compound	symmetry	case	measured	theory	remark	net magnetization [Bohr magnetons per atom]
Ba2FeNbO6	P4/mmm	+3.6% uniaxial strain along [001], other dimensions held	-	DFT-PBEsol	not the ground state	0.41
tetragonal rubidium potassium nickel fluoride (RbK₂NiF₆)	I4/m	-	-	DFT-r2SCAN	-	0.10
rhombohedral lithium iron tin germanide (LiFe₆SnGe₃)	R3m	-	-	DFT-PBEsol	doubtful	0.87
orthorhombic intermetallic CoNiCu₂	Pmm2	+1% [001] uniaxial strain	-	DFT-PBEsol	-	0.50
NiFe	P4/mmm	-	Fe0.5Ni0.5 (alloy, Fm-3m): saturation moment per atom 1.69 μB (experimental value quoted from Swartzendruber et al.)	r2SCAN+rVV10	-	1.69
cubic cobalt iron oxide (CoFe₂O₄)	Fd3̄m	(001)-plane biaxial strain: -3%, cell clamped out of plane	unstrained CoFe2O4 (inverse spinel, Fd-3m): saturation moment per atom 0.529 μB (extrapolated to 0 K)	DFT-PBE	-	0.71
trigonal lithium vanadium fluoride (Li₂VF₆)	P3̄m1	-	-	PBE+D3(BJ)	-	0.11
monoclinic Cu1 F1 I2 V1	P2/m	using the VCuBr₂F cell parameters	-	DFT (LDA)	-	0.58